We ran DFT-r2SCAN on Al2CNiZr3 in Fd-3m and found that its atomic volume is 16 A^3/atom.

We ran DFT-r2SCAN on NiRhSn2 in P-3m1 and found that its atomic volume is 18 A^3/atom.

We ran DFT-r2SCAN on CuGaMg2 in Cmcm and found that its atomic volume is 17 A^3/atom.

When Ag2C4N4S4Zn (C2/c) is measured, the volume is 19.50 Å³/atom (178 K, diffraction). We ran DFT-r2SCAN on Ag2C4N4S4Zn in C2/c and found that its atomic volume is 20 A^3/atom.

When Ir4Ni5W in P-1 is calculated with DFT-r2SCAN, the atomic volume is 13 A^3/atom.

When Ba5Br5P in C2/m is calculated with r2SCAN+rVV10, the atomic volume is 38 A^3/atom.

When AgAs2Tb in Pnma is calculated with DFT-r2SCAN, the atomic volume is 21 A^3/atom.

We ran DFT-r2SCAN on LiMn2S4 in P2/m and found that its atomic volume is 18 A^3/atom.

When KFeInH6 in P312 is calculated with DFT-r2SCAN, the atomic volume is 12 A^3/atom.

We ran DFT-r2SCAN on Bi5MoZr10 in I422 and found that its atomic volume is 23 A^3/atom.

When Ce3Sn7 in Cmmm is calculated with DFT-r2SCAN, the atomic volume is 27 A^3/atom.

We ran r2SCAN+rVV10 on KTcH2F8 in P-1 and found that its atomic volume is 13 A^3/atom.

When CuGa4MnSc2 in Amm2 is calculated with DFT-r2SCAN, the atomic volume is 16 A^3/atom.

We ran r2SCAN+rVV10 on C14H8Cl2N4 in P21/c and found that its atomic volume is 11 A^3/atom.

When CuGaO8S2 in C2/m is calculated with DFT-r2SCAN, the atomic volume is 13 A^3/atom.

In experiments on Ga2Sc (Imma), the volume is 18.06 Å³/atom (diffraction). We ran DFT-r2SCAN on Ga2Sc in I4_1/amd and found that its atomic volume is 18 A^3/atom.

We ran DFT-r2SCAN on Ce2N6NpSr3 in C2/m and found that its atomic volume is 17 A^3/atom.

We ran r2SCAN+rVV10 on AcOTl2 in P4/nmm and found that its atomic volume is 26 A^3/atom.

In experiments on AsCs5P4Se12 (P42/m), the volume is 32.66 Å³/atom (100 K, diffraction). We ran r2SCAN+rVV10 on AsCs5P4Se12 in P4_2/m and found that its atomic volume is 33 A^3/atom.

When As2PtTe3Y6 in C2/m is calculated with r2SCAN+rVV10, the atomic volume is 27 A^3/atom.

We ran DFT-r2SCAN on AlPd2Y in R-3m and found that its atomic volume is 19 A^3/atom.

When CoLi4O6Pt in C2 is calculated with r2SCAN+U, the atomic volume is 9 A^3/atom.

We ran DFT-r2SCAN on CuSmSn in P6_3mc and found that its atomic volume is 22 A^3/atom.

When Br6Cs2MoTl in Fm-3m is calculated with r2SCAN+U+rVV10, the atomic volume is 37 A^3/atom.